First-principles data

crystal  space group  case  theory  remark  result  experimental value
orthorhombic N6SSb4  Pnnm  -  DFT (PBEsol)  without LO-TO splitting  maximum zone-center phonon frequency (no LO-TO splitting) 847 cm^-1  -
trigonal AuTe2Y  P-3m1  in the YAgTe2 lattice  DFT (r2SCAN)  -  elastic modulus C11 77.51 GPa; elastic modulus C12 38.14 GPa; elastic modulus C13 38.56 GPa; elastic modulus C33 88.61 GPa; elastic modulus C44 -15.41 GPa  -
rhombohedral C5Mo2Si2W  R3m  -  DFT (r2SCAN)  -  average volume per atom 11.8 Å³ per atom  -
monoclinic GeIrLa2  P21/m  -  SevenNet-0 (machine-learned potential)  doubtful: it relaxed to a cell whose proportions differ from the given one's by over 8%  lowest optical-branch frequency at the BZ center (negative for an imaginary mode) 44.24 cm^-1  -
monoclinic Al3LaPd4  C2/m  (0001) in-plane biaxial strain of -2%  TM  -  electronic DOS in a window of about ±0.2 eV centered on the Fermi energy 0.523 states/eV per atom  -
orthorhombic silver aluminum sulfide  Ama2  -  AM05  -  average volume per atom 21.2 Å³ per atom  AgAlS2 (P3m1): volume 18.14 Å³/atom (diffraction)
orthorhombic Al2CdCu4Te8Zn  Amm2  (001) in-plane biaxial strain of +0.5%  DFT (PBEsol)  -  electronic DOS in a window of about ±0.4 eV centered on the Fermi energy 0.460 states/eV per atom; strain energy 0.252 meV per atom; average in-plane stress (σ_xx + σ_yy)/2 (tensile > 0) 0.207 GPa  -
SnSb2O6  C2/c  -2.4% biaxial strain in the (001) plane, other dimensions held  SOGGA11  -  strain energy 12.76 meV per atom; average in-plane stress (σ_xx + σ_yy)/2 (tensile > 0) -6.035 GPa  -
rhombohedral InLaSeTe  R3m  -  DFT (PBEsol)  -  calculated density 5.841 g/cc; average distance from each atom to its closest neighbor 3.112 Å; unit-cell parameter a 4.423 Å; c 23.17 Å; average distance from the La site to its 6 nearest neighbors 3.094 Å  -
rhombohedral AuBa4Pd2  R-3m  -  r²SCAN-L  -  electronic DOS in a window of about ±0.2 eV centered on the Fermi energy 0.595 states/eV per atom  -
BaSrBi4O12  C2/m  -  DFT (r2SCAN)  -  shortest Bi–neighbor distance in the first coordination shell 2.104 Å; d_max from Bi to its first coordination shell 2.138 Å  -
orthorhombic sodium antimonate  Cmcm  -  optB88-vdW  doubtful  hole eff. mass (directional harmonic avg.) 1.604 mₑ  -
tetragonal AlCu2GaY  I4mm  -  DFT (LDA)  -  electronic DOS in a window of about ±0.2 eV centered on the Fermi energy 0.521 states/eV per atom  -
PdPtSe4  Pca21  -  MACE-MPA-0 (machine-learned potential)  -  average volume per atom 20.1 Å³ per atom  -
monoclinic Al3GaInSb5  Cm  (001) in-plane biaxial strain of -0.8%  r²SCANh  -  calculated bandgap energy 1.50 eV  -
orthorhombic Al3Au5  Cmmm  -  hybrid DFT (HSE06)  -  electronic DOS in a window of about ±0.2 eV centered on the Fermi energy 0.196 states/eV per atom  -